DFT results

compound, space group, functional, atomic volume [Å³/atom], experiment
B2 nitinol, "Pm-3m, No. 221", optB86b-vdW, 13.3, TiNi (P21/m): volume 13.73 Å³/atom (diffraction)